Calculated properties

We ran r2SCAN+SOC on the (11-20) surface of InGaTe2 (space group R-3m) (6.3 Å film) and found that its calculated band gap E_g is 0.00 eV.
We ran PBE0@PBE on Zn2SSe (space group #160) and found that its calculated band gap E_g is 3.33 eV.
When In2Al2P3As (space group #25) is calculated with GW (G0W0@PBE), the calculated band gap E_g is 1.90 eV.
When Ba2SrZr2Nb2O12 (space group #166) is calculated with DFT (PBE), the calculated band gap E_g is 2.17 eV.
When the Al2CTe(11-20) surface (space group #160) (5.4 Å thick layer) is calculated with HSE06 hybrid DFT (remark: doubtful: the step to a band edge, which was taken from another method's bands, may not hold here), the calculated band gap E_g is 0.80 eV.
We ran revTPSS on B1 YN (remark: doubtful: the gap is so narrow that the bands may be crossed or inverted) and found that its calculated band gap E_g is 0.14 eV. Experiment gives it a band gap of 1.5 eV.
When an ultrathin sheet of β-InSe (1-layer) is calculated with HSE06@PBE, the calculated band gap E_g is 2.38 eV. As measured, InSe (P63/mmc) has a band gap of 1.34 eV (as the energy of the lowest free exciton, at 17 K, by optical absorption, on a single crystal).
When an ultrathin sheet of YNbSe6 is calculated with MS2, the calculated band gap E_g is 0.00 eV.
When In2PAs (space group #198) is calculated with HSE06 hybrid DFT, the calculated band gap E_g is 0.00 eV.
We ran DFT (PBE) on the Ti2CuAl3(010) surface (space group #8) (7.7 Å thick layer) and found that its calculated band gap E_g is 0.00 eV.
We ran r2SCAN meta-GGA on an ultrathin sheet of CdCl2 (space group #166) (3 ML) and found that its calculated band gap E_g is 4.35 eV. As measured, bulk CdCl2 (R-3m) has a band gap of 6.4 eV (single crystal, near-normal-incidence reflectance).
When the InAlGa2P4(010) surface (space group #8) (5.9 Å thick layer) is calculated with HSE06@PBE, the calculated band gap E_g is 1.83 eV.